First-principles data

mBEEF predicts that the (100) surface of orthorhombic Sc$_2$Te$_3$ (scandium(III) telluride) (space group Fddd, orthorhombic) (slab thickness = 6.1 Å) has an electron affinity (EA) of 4.55 eV.
MACE-MPA-0 (machine-learned potential) gives As substituting for Se (next to 6 Pb) in Pb3SnS2Se2 (space group Pmm2) (1 in 8) a substitutional energy of 1.41 eV.
vdW-DF2 predicts that a Sn-for-Ge substitution in orthorhombic Cu$_2$GeS$_3$ (copper germanium sulfide) (space group Imm2, orthorhombic) (1/5 substitution) (remark: doubtful: it includes the strain energy of another functional's geometry) has a substitutional energy of -0.09 eV.
LDA predicts that MnPt4Zn3 (space group Pmmm) has an electronic DOS in a window of about ±0.4 eV centered on the Fermi energy of 0.306 states/eV per atom, an electron spin polarization in an energy window around E$_F$ of -1.62 % and a largest local magnetic moment (spin contribution) of 3.686 Bohr magnetons.
r2SCAN gives Ga substituting for In (site 2 of 2) in In2Al3PAs4 (space group R3m) (1 in 8) a substitutional energy of -0.29 eV.
PBEsol gives Cd substituting for Sc in ScIn2AlN4 (space group Amm2) (1 in 4) a total spin magnetic moment of the cell of 1 Bohr magnetons and a largest local magnetic moment (spin contribution) of 0.189 Bohr magnetons.
PBEsol gives MoRu5Co (space group P3m1) an electronic DOS in a window of about ±0.4 eV centered on the Fermi energy of 0.970 states/eV per atom, an electron spin polarization in an energy window around E$_F$ of -1.70 %, a Hill shear modulus of 170.2 GPa, a VRH Young's modulus of 432.6 GPa, an elastic constant C$_{11}$ of 544.3 GPa and an elastic constant C$_{12}$ of 212.4 GPa.
HSE06 gives monoclinic WTe$_3$ (space group P2$_1$/m, monoclinic) an electronic DOS in a window of about ±0.4 eV centered on the Fermi energy of 0.297 states/eV per atom.
PET-OMat-S (machine-learned potential) predicts that cubic Co$_4$InS$_8$ (space group F$\bar{4}$3m, cubic) has a longitudinal acoustic velocity (polycrystalline average) of 4.903 km s⁻¹, a polycrystalline transverse sound velocity of 2.517 km s⁻¹ and a θ$_D$ from elastic constants of 319.8 K.
MACE-MPA-0 (machine-learned potential) predicts that a two-dimensional crystal of Zr$_6$S$_3$Se$_8$Cl (dopants on mutually distant sites) has an energy change ΔE on forming the pair from isolated defects of 0.230 eV.
PBEsol gives a neutral Nb vacancy in Ta3Nb2W5 (space group P2/m) (40-atom cell) an electronic DOS in a window of about ±0.4 eV centered on the Fermi energy of 0.752 states/eV per atom.
r²SCAN+SOC predicts that a Ga-for-Al substitution in monoclinic Zr$_5$Cu$_2$Al (space group C2/m, monoclinic) (1/4 substitution) (remark: doubtful: it includes the strain energy of another functional's geometry) has a substitutional energy of -0.12 eV.
MACE-MPA-0 (machine-learned potential) gives neutral interstitial H in monoclinic PdCuTe$_4$ (space group P2/m, monoclinic) (24-atom supercell, elemental reference states) an E$_{form}$ of 0.54 eV.
HSE06 predicts that a Cl-for-Se substitution (next to 1 In and 3 Sn) in rhombohedral In$_3$Sn$_3$Se$_8$ (space group R$\bar{3}$m, rhombohedral) (1/16 substitution) has a substitutional energy of -1.50 eV.
PBEsol gives In2AlAs3 (space group C2221) a cell parameter a of 5.945 angstrom, a unit cell dimension b of 17.80 angstrom, a unit cell dimension c of 5.942 angstrom, a D$_{calc}$ of 5.084 g/cm³, an average nearest-neighbor distance of 2.519 angstrom and a shortest interatomic distance of 2.464 angstrom.
PET-MAD-S 1.6 (machine-learned potential) predicts that monoclinic Cu$_4$BeZnGe$_2$Se$_6$Te$_2$ (space group Pm, monoclinic) has a bulk modulus of 61 GPa.
SevenNet-0 (machine-learned potential) gives a N-for-O substitution (14-fold site) in tetragonal Ba$_3$GaO$_5$ (space group I4/mcm, tetragonal) (1/20 substitution) a substitutional energy of 4.64 eV.
HSEsol predicts that a Sb-for-Sn substitution (site 1 of 3) in hexagonal LaV$_6$Sn$_6$ (space group P6/mmm, hexagonal) (1/18 substitution) has an electronic DOS in a window of about ±0.4 eV centered on the Fermi energy of 0.365 states/eV per atom.
LDA gives neutral Li on the Te site in a sheet of Li$_2$TeI$_6$ (supercell size: 63 atoms) a workfunction of 6.35 eV.
PBEsol gives an Ag-for-Pt substitution in tetragonal CrPtPd$_6$ (space group P4/mmm, tetragonal) (1/4 substitution) a substitutional energy of 0.04 eV.
rSCAN predicts that a neutral native O interstitial in orthorhombic MgMoO$_4$ (magnesium molybdate) (space group Cmcm, orthorhombic) (supercell size: 36 atoms) has a calculated widest gap in the density of states around E$_F$ of 3.595 eV and a calculated highest occupied to lowest unoccupied eigenvalue gap of 3.595 eV. Experiment gives MgMoO4 (C2/m) an optical gap of 4.97 eV (the energy at which the edge's Urbach tails converge, from 100 to 500 K, by optical absorption, on a single crystal).
PBEsol+SOC predicts that a neutral C vacancy in K2MgC2O6 (space group R-3m) (44-atom cell) has a total spin magnetic moment of the cell of 3.999 Bohr magnetons, a largest local magnetic moment (spin contribution) of 1.028 Bohr magnetons and a largest orbital moment magnitude on any atom of 0.002 Bohr magnetons.
HSE06 predicts that a Se-for-As substitution (4-fold site) in hexagonal Na$_3$Ca$_3$AlAs$_4$ (space group P6$_3$mc, hexagonal) (1/16 substitution) has a calculated widest gap in the density of states around E$_F$ of 1.489 eV and a calculated highest occupied to lowest unoccupied eigenvalue gap of 0.000 eV.
HSE06 gives the monoclinic In$_2$Al$_2$PSb$_3$(010) surface (space group Cm, monoclinic) (slab thickness = 4.4 Å) a calculated bandgap energy of 2.09 eV.
r2SCAN gives a neutral O vacancy defect (site 1 of 3) in monoclinic NiSiO$_3$ (nickel metasilicate) (space group C2/c, monoclinic) (supercell size: 40 atoms) (remark: doubtful: the run may have ended in a false, metastable or unconverged electronic or spin state) a total spin magnetic moment of the cell of 14 Bohr magnetons.
PBEsol predicts that monoclinic yttria has an effective mass of electrons of 1.05 m0.
r2SCAN predicts that the tetragonal Zr$_2$Co$_2$Cu(101) surface (space group P4/mbm, tetragonal) (slab thickness = 12.2 Å) has a surface energy σ of 1.86 J/m^2.
r2SCAN predicts that the (10$\bar{1}$1) surface of rhombohedral NiSnO$_3$ (nickel stannate) (space group R$\bar{3}$, rhombohedral) (slab thickness = 8.6 Å) has an average nearest-neighbor distance of 1.973 angstrom, a geometric slab thickness excluding atomic radii of 8.133 angstrom and a shortest interatomic distance of 1.847 angstrom.
HSE06 predicts that neutral interstitial N in trigonal Hf$_3$CrAl$_2$C$_2$ (space group P3m1, trigonal) (supercell size: 32 atoms) has a total spin magnetic moment of the cell of 8.142 Bohr magnetons and a largest local magnetic moment (spin contribution) of 2.388 Bohr magnetons.
r2SCAN gives a neutral Y vacancy in Y2HfO5 (space group C2/c) (32-atom cell) a total spin magnetic moment of the cell of 3 Bohr magnetons and a largest local magnetic moment (spin contribution) of 0.805 Bohr magnetons.
vdW-DF2 predicts that Co substituting for Fe in cubic perovskite SrFeO3 (space group Pm-3m) (1 in 8) has an electronic DOS in a window of about ±0.4 eV centered on the Fermi energy of 0.318 states/eV per atom, an electron spin polarization in an energy window around E$_F$ of -37.18 % and a largest local magnetic moment (spin contribution) of 2.735 Bohr magnetons.
PBEsol predicts that tetragonal Na$_2$CdSiSe$_4$ (space group I$\bar{4}$, tetragonal) has an elastic constant C$_{13}$ of 26.20 GPa, an elastic constant C$_{33}$ of 22.64 GPa, an elastic constant C$_{44}$ of 13.64 GPa, a Poisson's ratio (Voigt–Reuss–Hill average) of 0.386, a longitudinal acoustic velocity (polycrystalline average) of 3.012 km s⁻¹ and a polycrystalline transverse sound velocity of 1.297 km s⁻¹.